Mg2ScO3 (#71) by r2SCAN → magnetic moment per atom 0.0 Bohr magnetons per atom
weberite-type Y3TaO7 (#20) by r2SCAN+rVV10 → bulk modulus B0 150 GPa
Ti4CO (#119) by r2SCAN → bulk modulus B0 176 GPa
Cu2HgGeTe3S (Cm) by Boltzmann equation in the hybrid HSE06 → HSE06 coherence fraction κC/(κP + κC) at 300 K 5.26 %, mean phonon Γ/ω (HSE06, 300 K) 3.1 %
Hf3IrN (#63) by r2SCAN → calculated density 15.16 g/cc, decomposition energy (negative if stable) -9 meV/atom, atomisation energy per atom 7.56 eV per atom, N(EF) 0.37 per eV per atom
RuSb (#62) by r2SCAN+rVV10 → magnetic moment per atom 0.0 Bohr magnetons per atom
NaAg2GaF6 (P21/c) by r2SCAN0 → magnetic moment per atom 0.0 Bohr magnetons per atom
HfNbN (#129) by r2SCAN, from the optical spectrum → conduction-electron plasma energy 4.56 eV
ZnGa2Te4 (#82), temperature: 300 by Boltzmann equation in PET-MAD, on a structure that the potential relaxed and DFT didn't → coherence (tunnelling) conductivity normalised to total κL at 300 K (BTE, MLIP force constants) 0.67 %, 4-phonon scattering normalised by total scattering for heat-transporting modes at 300 K (phonon Boltzmann equation, MLFF) 7.3 %, thermal-conductivity-weighted median phonon mean free path at 300 K from the BTE with a machine-learning interatomic potential 100.5 nm, κ_lat (a axis, 300 K, MLIP-BTE) 5.79 W/(m·K), κL along b at 300 K (BTE, MLIP) 5.79 W/(m·K), c-axis phonon thermal conductivity κph at T = 300 K (Boltzmann transport equation, MLFF) 6.78 W/(m·K)
Ag2Ga2Te3S (C2) by strained cells' levels (r2SCAN, without spin-orbit coupling) → hole deformation potential Ξh 1.9 eV
Ca2FeSbO6 (P21/m) by r2SCAN → enthalpy of formation -2.4 eV per atom
Hf3Zr9O4 (R32), (01-15) surface by r2SCAN → surface formation energy 2.1 J/m2
W5N6 (P63/mcm), (11-21) surface by r2SCAN → surface formation energy 2.2 J/m2
YTi2O5 (#31) by r2SCAN+DMFT at 600 K with no U on the anions, paramagnetic, at long wavelengths → DMFT refractive index n in the long-wavelength limit 2.10
CuPtTe4 (#10) by Eliashberg theory (on r2SCAN's linear response, with PBEsol's spin-orbit correction) → ξ0 (clean limit, r2SCAN + any SOC correction) 142 nm, twice the first moment of the Eliashberg function α²F(ω) 75.4 meV², Allen-Dynes logarithmic average frequency ωln (r2SCAN, any SOC correction included) 7.7 meV
(10-2) K3EuV2O8 surface (#11) by r2SCAN → surface formation energy 0.5 J/m2
Ba3LaTl4 (#123) by r2SCAN → cell volume per atom 37 A^3/atom
AuSeO3 (#2) by derived from HSE06+D3, and from the Bethe-Salpeter equation (on r2SCAN's bands, from G0W0's gap), with any spin-orbit correction → spin-orbit-corrected transition energy of the lowest dipole-allowed exciton 2.79 eV
AcHf2N3 (Immm) by Meep, on r2SCAN → extinction ratio of the wire grid at 365 nm 12.7 dB, pass-axis transmittance of the wire grid at 365 nm 70 %
Ag3Au2Sn (Fddd) by PBEsol → shear modulus μ 25 GPa, Young's modulus 71 GPa
Na2PdH2 (#139) by r2SCAN → phonon-limited resistivity at 300 K along the most conductive direction (r2SCAN, with any spin-orbit correction) 27.43 μΩ·cm
YPtGa (Pnma) by r2SCAN → enthalpy of formation -1.2 eV per atom
AlSiTe3 (#162) by optB88-vdW → magnetic moment per atom 0.0 Bohr magnetons per atom
Nd2Cu2Cd (#65) by r2SCAN → cell volume per atom 23 A^3/atom
tetragonal HfF4 by r2SCAN0 → cell volume per atom 12 A^3/atom; vs lab value: HfF4 (C2/c): volume = 11.89 Å³/atom (diffraction)
Mg11Mn2O13 (#71) by Boltzmann equation in r2SCAN+U → r2SCAN+U average phonon linewidth-to-frequency ratio at 300 K 1.1 %
GeTe2 (#164) by optB86b-vdW → enthalpy of formation 0.0 eV per atom
Ni3RhGa4 (#123) by r2SCAN → spin polarization of the current (negative for minority spin) 0.00 %, minimum plasma energy ħω_p over all directions 4.43 eV, intraband plasma frequency maximised over crystal directions 5.91 eV, ρλ 10.9 10⁻¹⁶ Ω m², best-axis resistivity scaling figure of merit ρ0 × λ 9.5 10⁻¹⁶ Ω m², resistivity × electron MFP, worst axis 15.2 10⁻¹⁶ Ω m²
Mn2Fe (#139) by r2SCAN+DMFT at 600 K with a fixed double counting → relative change in ρ at one-tenth of the assumed scattering rate 5 %, DMFT power factor in the paramagnetic state at 600 K 0.0 μW/(cm K²), electronic contribution to the thermal conductivity of the paramagnetic phase at 600 K (DMFT) 14.9 W/(m·K)
(110) PdSeO4 surface (#15) by r2SCAN+rVV10 → surface formation energy 0.5 J/m2
CuZnBeInSe4 (#82) by r2SCAN+rVV10 → enthalpy of formation -0.7 eV per atom
Na3P (P63/mmc) by strained cells' levels (r2SCAN, without spin-orbit coupling) → conduction-band deformation potential 1.6 eV